Computed values

N$_{3}$Sr$_{5}$ (Cmcm) was studied in HSE06, where its calculated energy band gap equals 0.00 eV.
Within PBE0, CsNaLiAlO3 (C2/m) is found to have a calculated energy band gap of 5.51 eV.
Within HSE06, AgLiS$_{3}$Si (Cc) is found to have a calculated energy band gap of 3.56 eV.
Within an optimally tuned hybrid with spin-orbit coupling, NaMg2GaTe4 (Pmn21) is found to have a calculated energy band gap of 3.20 eV.
Within r²SCAN, rhombohedral perovskite AlO$_{3}$Pr (remark: 4f levels left out) is found to have a calculated energy band gap of 4.53 eV.
double perovskite O$_{6}$Sr$_{2}$TaY was studied in HSE06, where its calculated energy band gap equals 5.50 eV. In the lab, it shows a band gap of 4.7 eV (powder, diffuse reflectance).
Be$_{15}$PtSe$_{16}$ (C2/m) was studied in r²SCANh, where its calculated energy band gap equals 0.52 eV.
Within r²SCAN, B2 RuSi is found to have a calculated energy band gap of 0.00 eV. As measured, RuSi (P213) has a band gap of 0.26 eV (electrical transport).
CuKPtS$_{3}$ (P-31m) was studied in HSE06, where its calculated energy band gap equals 1.57 eV.
Within HSE06, CuF$_{8}$Nb (P2$_{1}$/c) is found to have a calculated energy band gap of 3.85 eV.
BaN$_{2}$Si (Cmce) was studied in evGW0, where its calculated energy band gap equals 4.79 eV. As measured, BaN2Si (Cmce) has an optical gap of 4.1 eV (roughly, at an unstated temperature).
Within HSE06, rock salt IRb (Fm-3m) is found to have a calculated energy band gap of 4.79 eV. As measured, it has a band gap of 6.1 eV (rocksalt).
Within r²SCAN+rVV10, CuIrTe$_{4}$ (P2$_{1}$/c) is found to have a calculated energy band gap of 0.00 eV.
ordered CdTe₀.₅Se₀.₂₅S₀.₂₅ (No. 82) was studied in r²SCAN+rVV10, where its calculated energy band gap equals 1.10 eV.
Within r²SCAN+D4, (C$_{16}$H$_{17}$ONSe)(C$_{16}$H$_{17}$O$_{2}$N) (P1) is found to have a calculated energy band gap of 2.49 eV.
MgCdTe2 (I-42d) was studied in HSEsol, where its calculated energy band gap equals 2.38 eV.
Within DD-r²SCANH with spin-orbit coupling, Hg$_{3}$Se$_{16}$W$_{8}$ (P-3m1) is found to have a calculated energy band gap of 1.54 eV.
Within r²SCAN, Ge$_{3}$Sc$_{4}$Ti (P-31m) is found to have a calculated energy band gap of 0.00 eV.
AuCsTe (R-3) was studied in HSE06, where its calculated energy band gap equals 2.45 eV.
Cd$_{2}$HgTe$_{4}$Zn (P-4m2) was studied in DD-r²SCANH with spin-orbit coupling, where its calculated energy band gap equals 1.06 eV.
Within HSE06, AuInO$_{2}$ (P6$_{3}$/mmc) is found to have a calculated energy band gap of 1.06 eV.
Within r²SCAN+rVV10, CaCd$_{3}$O$_{14}$Sb$_{4}$ (R-3m) is found to have a calculated energy band gap of 1.36 eV.
InGa3(BO3)4 (P21/c) was studied in HSE06, where its calculated energy band gap equals 5.85 eV.
CuS$_{12}$TlZn$_{10}$ (P3) was studied in r²SCANh, where its calculated energy band gap equals 1.75 eV.